Computed values

Crystal  Symmetry  Case  observed  Method  Remark  Result
orthorhombic WP  -  -  volume 14.39 Å³/atom (diffraction)  GGA-PBE  -  volume per atom 14.7 Å3/atom
Sc  R-3m  -  -  MACE-MPA-0 (machine-learned potential)  -  total energy relative to the hexagonal close-packed (A3) phase 19.66 meV atom⁻¹
TiSeTe  -  sheet  -  GGA-PBE  doubtful: the gap is so narrow that the bands may be crossed or inverted  calculated bandgap energy 0.14 eV
ZnBi2GeO6  R3  -  -  GGA-PBEsol  -  lowest zone-centre optic mode frequency (negative when imaginary) 89.27 cm-1
LaIr3Si2  P6/mmm, no. 191  -  -  vdW-DF  -  lowest zone-centre optic mode frequency (negative when imaginary) 59.96 cm-1
GeC  P63/mmc  -  -  HSE06@PBE  -  calculated bandgap energy 0.66 eV
beta-GaSe  P6_3/mmc, no. 194  -  band gap 2.0 eV  r2SCAN0  -  calculated bandgap energy 2.67 eV
MgZnO2  R-3m  -  -  r²SCAN  -  volume per atom 9.5 Å3/atom
ZrTa2Nb2N5  I4/mmm  -  -  GGA-PBE  doubtful  density of states within about 0.2 eV of the Fermi energy 0.407 states/eV per atom
CePd2Si2  I4/mmm, no. 139  -1.6% biaxial strain in the (001) plane  -  PET-OMat-S (machine-learned potential)  -  volume per atom 17.4 Å3/atom
Cr2Nb2C3  I4/mmm, no. 139  -  -  GGA-PBE  doubtful: it includes the strain energy of another functional's geometry  formation energy per atom -0.11 eV/atom
YReRu2Si2  Cmmm, no. 65  +1% uniaxial strain along [100]  -  GGA-PBE  -  largest Re–ligand distance in the first coordination shell 2.721 Å; mean strain normal to the load axis -0.224 %
TaC  P3m1  -  TaC (Fm-3m): formation enthalpy -143.09 kJ/mol, or -0.74153 eV/atom (298 K)  SevenNet-l3i5 (machine-learned potential)  doubtful: it includes the strain energy of another functional's geometry  formation energy per atom 0.61 eV/atom
TiNiSi2  P4/mmm, no. 123  +0.8% uniaxial strain along [001]  -  DFT-LDA  -  density of states within about 0.2 eV of the Fermi energy 0.472 states/eV per atom; average Fermi velocity 4.311 10⁵ m/s; E(ε) − E(0) 0.535 meV atom⁻¹; applied uniaxial stress (σ > 0 for tension) 1.671 GPa
alpha-Zr  -  -  -  PET-OMat-S (machine-learned potential)  -  lowest zone-centre optic mode frequency (negative when imaginary) 57.76 cm-1
CdI2-type TiTe2  -  at 2 GPa  TiTe2 (P-3m1) at ambient pressure: a = 3.767, c = 6.492 Å (single crystal), density 6.28 g/cm³  PBE+D3(BJ)  -  a-axis lattice constant 3.650 Å; c lattice constant 6.265 Å; theoretical density 6.962 g/cm3; mean nearest-neighbour distance 2.729 Å; minimum first-shell distance around Te 2.729 Å; largest Te–ligand distance in the first coordination shell 2.729 Å
Al2O3  Pna2_1, no. 33  -2.4% biaxial strain in the (010) plane  -  GGA-PBE  doubtful  hole effective mass (harmonic mean over directions) 1.588 m_e
Si7C  P-43m, no. 215  -3% biaxial strain in the (001) plane  -  GFN1-xTB (tight binding)  -  density of states within about 0.2 eV of the Fermi energy 0.206 states/eV per atom; E(ε) − E(0) 17.25 meV atom⁻¹; average of the two in-plane principal stresses (tension taken as positive) -4.840 GPa
BiSb3S6  -  two-dimensional crystal  -  revPBE  -  calculated bandgap energy 1.54 eV
Mn4Co11Ge5  R-3m, no. 166  -  -  GGA-PBE  -  net spin moment 1.20 μB/atom
Sr2TiMnO6  Fm-3m  +1.2% biaxial strain in the (001) plane  -  DFT-LDA  -  net spin moment 0.30 μB/atom
ordered Al0.5Ga0.5N  P3m1, no. 156  -0.5% uniaxial strain along [1-100]  -  optB86b-vdW  -  calculated direct band gap 2.801 eV
Sn2S3Se  -  sheet  -  WC  -  hole effective mass (harmonic mean over directions) 0.456 m_e
YPtBi  F-43m  -0.8% uniaxial strain along [001]  -  DFT-LDA  -  volume per atom 24.1 Å3/atom
MgSnN2  P-6m2  -  -  MS2  doubtful  density of states within about 0.2 eV of the Fermi energy 0.036 states/eV per atom
AlN  F-43m, no. 216  -  AlN (P63mc): volume 10.43 Å³/atom (diffraction)  PET-OMat-S (machine-learned potential)  -  volume per atom 10.7 Å3/atom
Al2NP  R3m  +1% uniaxial strain along [1-100], other dimensions held  -  DFT-LDA  -  calculated bandgap energy 0.00 eV
IrCu2Al  R3m, no. 160  at 7.5 GPa  -  r²SCAN  -  density of states within about 0.2 eV of the Fermi energy 0.414 states/eV per atom
HfCo3P2  P6/mmm, no. 191  -  -  GGA-PBEsol  -  net spin moment 0.09 μB/atom
MoTe2  -  two-dimensional crystal, +1.6% uniaxial strain in its plane, at right angles to a shortest lattice vector  -  DFT-LDA  -  ionization potential 5.13 eV
BaTiTe3  P6_3/mmc, no. 194  -  -  r²SCAN  -  calculated bandgap energy 0.00 eV
NiMn2SnO6  R3, no. 146  +3% biaxial strain in the (0001) plane  -  GGA-PBE  -  a-axis lattice constant 5.339 Å; c lattice constant 13.53 Å; theoretical density 5.718 g/cm3; mean nearest-neighbour distance 2.018 Å; minimum first-shell distance around O 1.975 Å; largest O–ligand distance in the first coordination shell 2.209 Å